First-principles data

AgHg2InS4 [I-42m, #121]
functional: r2SCANh
mean atomic volume: 25.2 Å³ per atom

BaRh2GeP [I4mm]
functional: PET-OMAD-S (machine-learned potential)
bulk modulus: 77 GPa

CdNSe3 [R-3, #148]
functional: TASK
DOS near E_F (about ±0.4 eV): 0.177 states/eV per atom

chalcopyrite ZnGeAs2 [I-42d], -1% uniaxial strain along [100]
functional: HSE06 hybrid DFT
remark: without LO-TO splitting
maximum zone-center phonon frequency (no LO-TO splitting): 280 1/cm
expt.: unstrained ZnGeAs2 (I-42d): highest zone-centre phonon 276 cm⁻¹ (room-temperature micro-Raman)

Ca2LaTaO6 [R-3]
functional: DFT (PBEsol)
orientationally averaged effective hole mass (harmonic average): 2.752 mₑ
G_Hill: 63.01 GPa
modulus of elasticity (Hill average): 163.2 GPa
c11: 246.5 GPa
c12: 114.3 GPa

CaMg3Sb2N6 [P1, #1]
functional: DFT (PBEsol)
lowest ω_opt(Γ) (< 0 if imaginary): 133.2 1/cm
average ε_∞: 5.609
long-wavelength refractive index n_∞ averaged over polarisation directions: 2.368

ordered HgS0.2Te0.8 [R3m, #160]
functional: Stillinger-Weber (force field)
remark: without LO-TO splitting
maximum zone-center phonon frequency (no LO-TO splitting): 312 1/cm

B4N3P [Cm, #8]
functional: DFT (PBEsol)
speed of sound (longitudinal, polycrystalline): 13.89 km/s
v_t (polycrystal): 8.925 km/s
Debye characteristic temperature from elastic data: 1509 K

SrCaZnTeO6 [Cm, #8]
functional: MACE-MPA-0+D3(BJ) (machine-learned potential)
remark: without LO-TO splitting
maximum zone-center phonon frequency (no LO-TO splitting): 708 1/cm

La2ZrScGe2 [Immm, #71], at 4 GPa
functional: HSE06 hybrid DFT
calculated band gap: 0.00 eV

Cr3Si-type Ti3Pt
functional: DFT-LDA
DOS near E_F (about ±0.2 eV): 1.278 states/eV per atom

CdZn2Se3 [Imm2]
functional: PET-OMAD-S (machine-learned potential)
mean atomic volume: 24.1 Å³ per atom

Co2FeGa [P4/mmm]
functional: PET-OMat-S (machine-learned potential)
bulk modulus: 178 GPa

VNi6Cd [P4/mmm, #123]
functional: r2SCAN meta-GGA
lowest ω_opt(Γ) (< 0 if imaginary): 115.6 1/cm

WV2S6 [R-3, #148]
functional: HSE06 hybrid DFT
DOS near E_F (about ±0.2 eV): 0.505 states/eV per atom

Cd3Hg2S4Te [Imm2]
functional: N12
bulk modulus: 53 GPa

ordered In0.25Ga0.75Sb0.25As0.75 [Amm2, #38]
functional: r2SCAN+SOC
calculated band gap: 0.18 eV

Fe2Al3Ga [C2]
functional: CHGNet 0.3.0 (machine-learned potential)
lowest ω_opt(Γ) (< 0 if imaginary): 51.38 1/cm

K2PtC2 [P-3m1]
functional: rSCAN
calculated band gap: 1.10 eV

ordered MgS0.25Te0.75 [Pmm2, #25]
functional: HSE06 hybrid DFT
calculated band gap: 2.66 eV

RbCuCl2 [P4/nmm]
functional: HSE06 hybrid DFT
lowest ω_opt(Γ) (< 0 if imaginary): 17.00 1/cm

ZrPt2SSe5 [P3m1, #156], +1.5% uniaxial strain along [0001]
functional: r2SCAN+D3(BJ)
DOS near E_F (about ±0.2 eV): 0.093 states/eV per atom

Ag5In [P-62m]
functional: MACE-MPA-0 (machine-learned potential)
c44: 21.18 GPa
Poisson's ratio (Voigt–Reuss–Hill average): 0.356
speed of sound (longitudinal, polycrystalline): 3.211 km/s
v_t (polycrystal): 1.518 km/s
Debye characteristic temperature from elastic data: 191.7 K

MgScSn2 [P4/mmm, #123]
functional: MS-B86bl
mean atomic volume: 22.9 Å³ per atom

TiTa2Nb3 [P4/mmm, #123], +3% uniaxial strain along [110], other dimensions held
functional: DFT (PBEsol)
DOS near E_F (about ±0.2 eV): 1.680 states/eV per atom
E(ε) − E(0): 10.67 meV atom⁻¹
stress along the uniaxial loading direction (positive for tension): 6.166 GPa

SnBi2Se2Te2 [R3m, #160]
functional: vdW-DF-cx
mean atomic volume: 31.5 Å³ per atom

low-cristobalite GaPO4
functional: DFT (PBEsol)
average ε_∞: 2.572
long-wavelength refractive index n_∞ averaged over polarisation directions: 1.604
expt.: GaPO4 (P3121): electronic permittivity 2.57 (optical); GaPO4 (cristobalite type): refractive index 1.56 (at 589 nm)

LaZnSbN [R3m, #160]
functional: r2SCAN meta-GGA
DOS near E_F (about ±0.2 eV): 0.368 states/eV per atom
Fermi velocity averaged over the Fermi surface: 5.352 10⁵ m/s
intraband plasma frequency ω_p (isotropic average): 3.965 eV
basal-plane Drude plasma energy ħω_p: 4.797 eV
Drude plasma frequency for light polarized along c: 1.072 eV
direction-averaged ρλ: 20.85 10⁻¹⁶ Ω m²

Mg4Hg2Se4TeS [Cm]
functional: HSE06 hybrid DFT
E_form: -1.00 eV per atom

W3NbC4 [Amm2, #38]
functional: DFT (PBEsol)
bulk modulus: 374 GPa

LaSc2In [P4/mmm, #123]
functional: DFT (PBEsol)
DOS near E_F (about ±0.2 eV): 0.942 states/eV per atom
Fermi velocity averaged over the Fermi surface: 2.940 10⁵ m/s

CaBeZn2S4 [P3m1, #156]
functional: DFT-LDA
orientationally averaged effective hole mass (harmonic average): 0.698 mₑ